{"compound": "monoclinic Ag3GaLa2", "space_group": "Cm", "method": "r2SCAN", "⟨dNN⟩ (Ga site, 10-fold coordination) [Å]": 3.108}
{"compound": "hexagonal Al3Hf4", "space_group": "P6/mmm", "method": "LDA", "formation energy from the elements [eV/atom]": -0.41}
{"compound": "NaScSeTe", "space_group": "I212121", "method": "HSE06+BSE", "binding energy of the first direct exciton [eV]": 0.457, "energy of the lowest optically active exciton [eV]": 2.522}
{"compound": "tetragonal GeHf2Nb2Si", "space_group": "P4mm", "method": "HSE06", "calculated band gap Eg [eV]": 0.00}
{"compound": "tetragonal Fr4Na4SeTe3", "space_group": "I4mm", "method": "HSE06", "remark": "without LO-TO splitting", "top zone-centre optical mode [1/cm]": 181}
{"compound": "B1 PbSe", "system": "-3.6% uniaxial strain along [111], other dimensions held", "method": "GFN1-xTB (tight binding)", "total energy per atom referenced to zero strain [meV atom⁻¹]": 13.06, "uniaxial normal stress (compression negative) [GPa]": -4.529}
{"compound": "Sr2B2S5", "space_group": "P1", "method": "r2SCAN", "volume per atom [Å³ per atom]": 25.6}
{"compound": "rhombohedral HLiSZn", "space_group": "R-3m", "method": "PET-MAD-S 1.6 (machine-learned potential)", "formation energy from the elements [eV/atom]": -0.75}
{"compound": "orthorhombic BGa2N2P", "space_group": "Imm2", "system": "+1% uniaxial strain along [001]", "method": "r2SCAN", "lowest Γ-point phonon frequency excluding acoustic modes (imaginary reported as negative) [1/cm]": 180.4, "κl,avg (300 K) [W m-1 K-1]": 80.01, "directionally averaged lattice thermal conductivity at room temperature without isotope scattering [W m-1 K-1]": 85.39}
{"compound": "tetragonal CaCo2SbSi", "space_group": "I4mm", "method": "HSE06", "calculated band gap Eg [eV]": 0.00}
{"compound": "CdBiS2Br", "space_group": "C2/m", "method": "r2SCAN", "average bond length from Cd to its 6 closest atoms [Å]": 2.742}
{"compound": "rhombohedral FeO3Pt", "space_group": "R-3", "method": "CHGNet 0.3.0 (machine-learned potential)", "remark": "not the ground state", "lowest Γ-point phonon frequency excluding acoustic modes (imaginary reported as negative) [1/cm]": 149.0}
{"compound": "trigonal BaLaP2Pd2", "space_group": "P-3m1", "system": "at 3 GPa", "method": "HSEsol+SOC", "volume per atom [Å³ per atom]": 21.3}
{"compound": "monoclinic Ba2La3N3O3Sr", "space_group": "Cm", "method": "r2SCAN", "calculated density [g/cm^3]": 6.207, "nearest-neighbor distance averaged over all atoms [Å]": 2.539, "lattice parameter along the a axis [Å]": 6.541, "unit-cell edge length b [Å]": 11.41, "unit-cell edge length c [Å]": 6.580, "lattice parameter β (conventional cell) [degrees]": 108.8}
{"compound": "orthorhombic AsBi2Sc4Te", "space_group": "Cmmm", "method": "LDA", "formation energy from the elements [eV/atom]": -1.11}
{"compound": "orthorhombic Hf3Mg3NiPd5", "space_group": "Cmm2", "system": "at 8 GPa", "method": "HSE06", "volume per atom [Å³ per atom]": 16.1}
{"compound": "ScTiCu", "space_group": "P4/nmm", "method": "r2SCAN", "phonon resistivity ρph perpendicular to c at room temperature [μΩ-cm]": 55.93, "phonon-limited resistivity along the c axis at room temperature [μΩ-cm]": 118.4, "λ": 0.908, "electronic mean free path ℓ at room temperature [nm]": 1.600}
{"compound": "monoclinic Ag5Ir2", "space_group": "C2/m", "method": "r2SCAN", "mean density of states in a window of roughly ±0.2 eV centred on EF [states/eV per atom]": 0.719}
{"compound": "Au2ZnSiTe4", "space_group": "I-4", "method": "mBJ", "calculated Eg (direct) [eV]": 0.457}
{"compound": "Pd3Zn2Al", "space_group": "Cmmm", "system": "on the lattice of Cu3Zn2Al", "method": "PBEsol", "remark": "without LO-TO splitting", "top zone-centre optical mode [1/cm]": 353}
{"compound": "scheelite-type AsLuO4", "method": "Hartree-Fock", "volume per atom [Å³ per atom]": 11.5, "experiment": "AsLuO4 (I41/amd): volume = 12.53 Å³/atom (diffraction)"}
{"compound": "monoclinic Ca6O2Se3", "space_group": "C2/m", "system": "-1% biaxial strain in the (001) plane", "method": "LAK", "calculated Eg (direct) [eV]": 0.796}
{"compound": "tetragonal LuNbO4", "space_group": "P4/nbm", "method": "WC", "remark": "doubtful: it includes the strain energy of another functional's geometry", "formation energy from the elements [eV/atom]": -3.21}
{"compound": "CdZrNi2", "space_group": "P4/mmm", "method": "LDA", "mean density of states in a window of roughly ±0.2 eV centred on EF [states/eV per atom]": 0.696, "avg. Fermi velocity vF [10⁵ m/s]": 3.849}
{"compound": "gray Se", "system": "+1.5% uniaxial strain along [1-100], other dimensions held", "method": "optB88-vdW", "remark": "doubtful: it relaxed to a cell whose proportions differ from the given one's by over 8%", "total energy per atom referenced to zero strain [meV atom⁻¹]": 0.478, "uniaxial normal stress (compression negative) [GPa]": 0.371}
{"compound": "orthorhombic BaCuS3Y", "space_group": "Cmcm", "system": "+1.12% shear strain between [001] and [010]", "method": "PBEsol", "remark": "doubtful", "static dielectric constant": 15.0}
{"compound": "L12 Al3Ti", "space_group": "Pm-3m", "system": "+0.5% uniaxial strain along [110]", "method": "vdW-DF3-opt1", "calculated band gap Eg [eV]": 0.00, "experiment": "unstrained Al3Ti (phase not stated): band gap = 0 eV (metallic, no gap)"}
{"compound": "orthorhombic MoPt", "space_group": "Pmma", "system": "+1% uniaxial strain along [001]", "method": "AM05", "remark": "without LO-TO splitting", "top zone-centre optical mode [1/cm]": 223}
{"compound": "GaAl3N3As", "space_group": "Pm", "system": "+1.6% uniaxial strain along [100]", "method": "MS-PBEl", "volume per atom [Å³ per atom]": 13.5}
{"compound": "tetragonal AlNbO4", "space_group": "I-4m2", "system": "started as Imm2", "method": "RPA@r2SCAN", "total-energy difference E − E_I-4m2 [meV atom⁻¹]": -0.17}
{"compound": "orthorhombic Ca2GaIrRuSi", "space_group": "Pmm2", "method": "PBEsol", "volume per atom [Å³ per atom]": 20.2}
{"compound": "2H-NbS2", "space_group": "P63/mmc", "system": "+6.75% shear strain between [1-100] and [0001]", "method": "r2SCAN+D3(BJ)", "remark": "without LO-TO splitting", "top zone-centre optical mode [1/cm]": 409, "experiment": "unstrained NbS2 (3-layer polytype, R3m): highest zone-centre phonon = 450 cm⁻¹ (Raman spectroscopy)"}